First-principles data

Calculations on monoclinic GeN4Si2 (space group Cc) with HSE06@PBE yield a theoretical largest spacing between adjacent energy levels near the Fermi level of 4.725 eV and a theoretical energy of the lowest unoccupied state relative to the highest occupied state of 4.725 eV.

With DFT (r2SCAN), we obtain for rhombohedral Ge3Si2Sn5 (space group R3m) a formation energy per atom of 0.12 eV atom⁻¹.

With DFT-LDA, we obtain for an atomically thin sheet of monoclinic Bi2Sb4Te9 (space group C2/m) (2 ML) an E_vac − E_CBM of 4.61 eV.

Calculations on an atomically thin sheet of monoclinic GaIn5Se4Te2 (space group Cm) (1L) with r2SCAN+rVV10 (remark: doubtful) yield an E_vac − E_VBM of 5.84 eV.

With r2SCAN+rVV10, we obtain for an atomically thin sheet of monoclinic BiSb5Se3Te6 (space group Cm) (1L) an E_vac − E_VBM of 5.18 eV.

Calculations on a neutral missing niobium atom in hexagonal C2NbV (space group P-6m2) (36-atom cell, μ_i = μ_i(pure element)) with DFT (r2SCAN) (remark: doubtful: it includes the strain energy of another functional's geometry) yield an E_f of 3.93 eV.

With DFT (PBEsol), we obtain for a (010)-oriented slab of CdHg2Te3 (approx. thickness: 14 Å, orientation: {110} (parent cubic basis)) an a-axis lattice constant of 4.617 Å, a unit-cell parameter b of 6.489 Å, an average distance from each atom to its closest neighbor of 2.778 Å and a thickness t measured between outermost atomic centres of 11.90 Å.

Calculations on a neutral missing silver atom in rock-salt AgBr (space group Fm-3m) (cell size N_atoms = 32) with DFT (PBE) yield a mean outward NN displacement Δr around the defect of 0.106 Å and a maximum displacement of a host atom from its unrelaxed position of 0.106 Å.

Calculations on the tetragonal CaLi2Si(110) surface (space group P4/mmm) (5.0 Å thin film) with DFT (PBE) yield a theoretical energy gap of 0.00 eV.

Calculations on substitutional tantalum on the tungsten site in orthorhombic B4ThW (space group Cmmm) (1 in every 4 substituted) with PET-OMat-S (machine-learned potential) yield a substitution energy of -0.43 eV.

Calculations on monoclinic Ge2Se3Sn4Te3 (space group Pm) with r2SCANh yield a theoretical largest spacing between adjacent energy levels near the Fermi level of 0.698 eV and a theoretical energy of the lowest unoccupied state relative to the highest occupied state of 0.698 eV.

Calculations on MgAlSi4 (space group P2/m) with DFT (PBEsol) yield a V/N of 18.1 A^3/atom.

With vdW-DF-C09, we obtain for a neutral Si-on-Ge antisite (site 2 of 3) in Ge3Si5 (space group Pmm2) (32-atom cell) a theoretical largest spacing between adjacent energy levels near the Fermi level of 0.408 eV and a theoretical energy of the lowest unoccupied state relative to the highest occupied state of 0.408 eV.

Calculations on Nb substituting for Ti in ZrTiO4 (space group P21) (1 in 4) with LAK yield a net spin magnetisation per cell of 1 Bohr magnetons and a maximum atom-resolved spin moment of 0.356 Bohr magnetons.

Calculations on ThBi2 (space group P4/nmm) with DFT (r2SCAN) yield a V/N of 32.2 A^3/atom. In experiments on it, the volume is 31.27 Å³/atom (diffraction).

Calculations on Cu3Au-type Ir3V with DFT (PBEsol) yield an a-axis lattice constant of 3.794 Å, a ρ of 19.08 g cm⁻³, an average distance from each atom to its closest neighbor of 2.683 Å and a smallest interatomic separation of 2.683 Å. As measured, Ir3V (Pm-3m) has a = 3.812 Å (L1_2).

With DFT (r2SCAN), we obtain for the marcasite FeTe2(001) surface (space group Pnnm) (3.8 Å thin film) (remark: doubtful) a work function of 4.73 eV.

With revTPSS, we obtain for CdCoSn2O6 (space group R3) (remark: doubtful: it includes the strain energy of another functional's geometry) a formation energy per atom of -1.41 eV atom⁻¹.

With DFT (PBE), we obtain for neutral aluminum on the scandium site in rhombohedral AlMgO4Sc (space group R3m) (cell size N_atoms = 28) a mean outward NN displacement Δr around the defect of -0.127 Å and a maximum displacement of a host atom from its unrelaxed position of 0.149 Å.

Calculations on a neutral missing oxygen atom (site 2 of 6) in orthorhombic Hf3O8Zr (space group Amm2) (24-atom cell, μ_i = μ_i(pure element)) with DFT (PBEsol) (remark: doubtful: it includes the strain energy of another functional's geometry) yield an E_f of 6.20 eV.

Calculations on the (001) surface of rock-salt CsCl (space group Fm-3m) (6.9 Å film) with DFT-LDA yield a theoretical energy gap of 4.53 eV. As measured, bulk CsCl (Pm-3m) has a band gap of 8.1 eV.

With PET-OMat-S+D3(BJ) (machine-learned potential), we obtain for substitutional bromine on the sulfur site in trigonal SSe3W2 (space group P3m1) (1 in every 4 substituted) a substitution energy of 1.29 eV.

With DFT (PBEsol), we obtain for orthorhombic HfO4Ti (space group Pmc2_1) an a-axis lattice constant of 3.849 Å, a unit-cell parameter b of 9.296 Å, a cell parameter along the c axis of 6.130 Å, a ρ of 4.396 g cm⁻³, an average distance from each atom to its closest neighbor of 1.891 Å and a smallest interatomic separation of 1.788 Å. In experiments on HfO4Ti (Pbcn), the density is 7.21 g/cm³.

Calculations on tetragonal AgAl2Co (space group P4/mmm) with DFT (PBEsol) yield an average DOS within approximately ±0.4 eV of the Fermi level of 0.377 states/eV per atom, an electron spin polarization in an energy window around E_F of 2.79 % and a maximum atom-resolved spin moment of 0.521 Bohr magnetons.